First-principles data

With r2SCAN+D3(BJ), we obtain for NaSr2LaTi4O12 (P-42m, no. 111) (-0.8% biaxial strain parallel to (001)) a V/N of 12 Å³ per atom.
Calculations on TaNb2VO10 (Pm) (-2.4% uniaxial strain along [010]) with PET-OMat-S+D3(BJ) (machine-learned potential) yield a V/N of 14 Å³ per atom.
Calculations on a 2D slab of WRe2S6 with PBE yield an E_f of -0.5 eV per atom.
Calculations on WNi (P4/mmm, no. 123) with r2SCAN yield a density of states N(E) averaged over approximately EF ± 0.2 eV of 0.836 states/eV per atom and an average electron speed at the Fermi level of 4.357 10⁵ m/s.
Calculations on Cs2MnFeS4 (Imm2, no. 44) (-2% biaxial strain parallel to (001)) with optB88-vdW (remark: not the ground state) yield a calculated band-gap energy of 0.0 eV.
Calculations on layered LiCoO2 with MACE-MPA-0 (machine-learned potential) yield a bulk modulus K of 146 GPa. In experiments on LiCoO2 (R-3m), the bulk modulus is 149 GPa (powder, high-pressure X-ray diffraction).
With PET-OMat-S (machine-learned potential), we obtain for Ta4WN5 (P-6m2, no. 187) a Voigt–Reuss–Hill shear modulus of 203.7 GPa, an E_Hill of 509.9 GPa, an elastic tensor component C11 of 632.8 GPa, an elastic tensor component C12 of 200.1 GPa, an elastic tensor component C13 of 176.2 GPa and an elastic tensor component C33 of 715.4 GPa.
With rev-vdW-DF2, we obtain for TiSSe (C2/m, no. 12) a V/N of 21 Å³ per atom.
With PET-OMat-S (machine-learned potential), we obtain for ordered W0.75Mo0.25Si2 (P2/m, no. 10) a lowest zone-center optical phonon frequency (negative if imaginary) of 137.9 cm⁻¹.
With LDA, we obtain for ScGe2SbSe5 (P3m1, no. 156) a hole effective mass mh* harmonically averaged over directions of 0.711 m_e.
Calculations on ordered Mg0.75Zn0.25O (P4/mmm, no. 123) with PBE yield a total energy with respect to the R-3m structure of -2.38 meV/atom.
With HSE06@PBE, we obtain for In3Ga2AlN6 (Cm, no. 8) (P = 12 GPa) a calculated Eg (direct) of 1.890 eV.
Calculations on ordered In0.5Al0.5N (R3m, no. 160) with WC yield a V/N of 13 Å³ per atom.
With PBE, we obtain for AgZr2 (I4/mmm, no. 139) a density of states N(E) averaged over approximately EF ± 0.2 eV of 0.644 states/eV per atom, an average electron speed at the Fermi level of 3.937 10⁵ m/s and a total energy with respect to the Cmmm structure of -163.0 meV/atom.
With PW91, we obtain for Sn2Pb5Si (R3m) a V/N of 39 Å³ per atom.
Calculations on MnCo3 (P6_3/mmc, no. 194) with MACE-MPA-0 (machine-learned potential) yield a V/N of 11 Å³ per atom.
Calculations on Mg2SnSiO6 (R3, no. 146) with MACE-MPA-0+D3(BJ) (machine-learned potential) yield an elastic tensor component C44 of 75.94 GPa, a Voigt-Reuss-Hill Poisson ratio ν_VRH of 0.264, a polycrystalline longitudinal sound velocity of 7.786 km/s, a transverse wave speed cT in a polycrystalline solid of 4.408 km/s and a Debye temperature derived from elastic moduli of 674.9 K.
With HSE06@PBE, we obtain for NaSnClBr2 (P4/mmm, no. 123) a calculated Eg (direct) of 0.925 eV.
With PBE, we obtain for Pd4Au3Ag (C2/m, no. 12) (-1.5% biaxial strain parallel to (100)) a density of states N(E) averaged over approximately EF ± 0.2 eV of 0.615 states/eV per atom and an average of the two in-plane principal stresses (tension taken as positive) of -2.739 GPa.
With WC, we obtain for WP (F-43m, no. 216) (P = 10 GPa) a calculated band-gap energy of 0.0 eV. When WP (B31, Pnma) at ambient pressure is measured, the band gap is 0 eV (a metal, no gap).
With PBEsol, we obtain for Ta3TiSi8 (C222) (+2.4% uniaxial strain along [010]) a density of states N(E) averaged over approximately EF ± 0.4 eV of 0.314 states/eV per atom, a strain energy of 7.689 meV/atom and a uniaxial stress (tension positive) of 7.271 GPa.
Calculations on H2Sb2HfO6 (P-3m1, no. 164) with PBE+D3(BJ) yield a unit cell dimension a of 5.986 Å, a length of lattice vector c of 5.433 Å, a ρ of 5.121 g/cm^3, a ⟨dNN⟩ of 1.831 Å, a shortest center-to-vertex distance in the Hf coordination polyhedron of 2.058 Å and a distance from hafnium to the furthest atom in its first coordination sphere of 2.058 Å.
With RPBE, we obtain for MnFe7 (Cmmm, no. 65) (+1% biaxial strain parallel to (010)) a magnetic moment per atom of 2.0 μ_B/atom.
With AM05, we obtain for InAl5Sb6 (P31m, no. 157) (+1.2% biaxial strain parallel to (10-10)) an electron effective mass m* of 0.13 m_e.